DFT results

Within PBEsol, Cs2LiRhF6 (Fm-3m, #225) is found to have a V/N of 15 A^3/atom. Within r2SCAN+rVV10, B7N2P2As3 (Cm) is found to have an average electron effective mass of 0.50 m0. MoNbS4 (Pmmn, #59) was studied in r2SCAN+D3(BJ), where its V/N equals 19 A^3/atom. HfTaV2C4 (C2/m) was studied in PET-OMat-S (machine-learned potential), where its V/N equals 10 A^3/atom. Within vdW-DF3-opt2, D1a WNi4 is found to have a density of states within about 0.2 eV of the Fermi energy of 0.923 states/eV per atom. V2Se3 (C2/m, #12) (uniaxial [010] strain of -1.6%) was studied in r2SCAN+D3(BJ) (remark: doubtful: the average over energy may be far from the value at the Fermi level itself, and can even change the other way), where its density of states within about 0.2 eV of the Fermi energy equals 0.355 states/eV per atom. Within PBEsol, MgZn2HgSe4 (Fmm2) is found to have a relative energy vs. I-4 ordering of 6.635 meV/atom. Within SevenNet-l3i5 (machine-learned potential), TiNi6Zn (P-6m2) is found to have a V/N of 12 A^3/atom. TiPd2O6 (P-31m, #162) (lattice parameters set to ZrPd2O6 values) was studied in r2SCAN, where its Voigt–Reuss–Hill shear modulus equals 94.20 GPa, its Hill-averaged Young's modulus equals 234.4 GPa, its C11 equals 304.2 GPa, its C12 equals 97.77 GPa and its C13 equals 101.1 GPa. Within HSE06, PbNbNO2 (P4/mmm) (at 12 GPa) is found to have a computed band gap of 0.5 eV. CaSF (C2/m) was studied in HSE06, where its computed lowest direct band-gap energy E_dir equals 3.695 eV, its Voigt–Reuss–Hill shear modulus equals 17.18 GPa, its Hill-averaged Young's modulus equals 45.91 GPa, its Poisson's ratio νH in the Hill approximation equals 0.336, its longitudinal acoustic velocity (polycrystalline average) equals 5.116 km/s and its isotropic aggregate VS equals 2.544 km/s. CaV2Se4 (Pnma, #62) was studied in optB88-vdW, where its magnetic moment equals 0.6 μB/atom. Within PBEsol, Zr2CrMnCo2 (Cmcm) (remark: doubtful) is found to have a longest Cr bond length in the first coordination shell of 2.444 Å. BaTiO3 (Pm-3m, #221) (at 12 gigapascals) was studied in PBEsol, where its V/N equals 12 A^3/atom. In experiments on BaTiO3 (Pm-3m) at ambient pressure, the volume is 12.86 Å³/atom (diffraction). Within HSEsol, Fe3CoMn2 (C2/m, #12) (biaxial ε∥ = -0.8%, (001) plane) is found to have a magnetic moment of 2.9 μB/atom. Within MS-PBEl, Rh7Sn3 (C2/m) is found to have a density of states within about 0.2 eV of the Fermi energy of 0.551 states/eV per atom. δ-WC (biaxial ε∥ = +0.75%, (11-20) plane) was studied in r2SCAN, where its density of states within about 0.2 eV of the Fermi energy equals 0.128 states/eV per atom, its energy difference ΔE with respect to the unstrained lattice equals 3.282 meV/atom and its avg. in-plane stress (+ = tension) equals 6.763 GPa. Within PET-OMat-S (machine-learned potential), Pd5Cu (Cmmm, #65) is found to have a V/N of 15 A^3/atom. Within rMS-RPBEl, HfZr4Hg (P4/mmm) is found to have a density of states within about 0.2 eV of the Fermi energy of 1.134 states/eV per atom. Within MACE-MPA-0 (machine-learned potential), Ta4Ni (I4/m, #87) (remark: without LO-TO splitting) is found to have a highest-frequency Γ mode without LO–TO splitting of 123 1/cm. Within PBEsol, Zr3Pt2Si4 (C2/m, #12) is found to have a V/N of 16 A^3/atom. Within LDA, WTiMo2Te8 (Imm2, #44) (remark: doubtful: it includes the strain energy of another functional's geometry) is found to have an enthalpy of formation of -0.3 eV atom⁻¹. IrCo3Ni4Ge4 (P3m1, #156) was studied in PBEsol, where its V/N equals 12 A^3/atom. Within SevenNet-0 (machine-learned potential), Ti6Al2O (Fm-3m, #225) (remark: without LO-TO splitting) is found to have a highest-frequency Γ mode without LO–TO splitting of 390 1/cm. YGa (Cmcm) (+2% uniaxial strain along [100]) was studied in PBEsol, where its V/N equals 23 A^3/atom. As measured, unstrained YGa (Cmcm) has a volume of 23.79 Å³/atom (diffraction). Within PBEsol, Ce2CuRuSi2 (P-4m2, #115) (biaxial ε∥ = +1.5%, (001) plane) is found to have an out-of-plane strain normal to (001) of -1.305 %. Cr2Ru (Fd-3m, #227) was studied in LDA, where its density of states within about 0.2 eV of the Fermi energy equals 0.733 states/eV per atom. Ni2Ag2In5Bi (P3m1, #156) (biaxial ε∥ = +1.5%, (0001) plane) was studied in PBEsol, where its V/N equals 21 A^3/atom. AlP (F-43m, #216) (lattice parameters set to AlAs values) was studied in r2SCAN (remark: without LO-TO splitting), where its highest-frequency Γ mode without LO–TO splitting equals 385 1/cm. Measurements on unstrained AlP (sphalerite, F-43m) find a zone-centre TO phonon of 439 cm⁻¹ (298 K). Within HSE06, Hf4TiSe5Te5 (P3m1) (+0.75% uniaxial strain along [1-100]) is found to have a computed band gap of 0.0 eV. Within LDA, SrCaSb4O8 (Cm, #8) (remark: doubtful: it includes the strain energy of another functional's geometry) is found to have an enthalpy of formation of -2.1 eV atom⁻¹. YPd2In3 (P6/mmm, #191) was studied in r2SCAN, where its density of states within about 0.2 eV of the Fermi energy equals 0.395 states/eV per atom.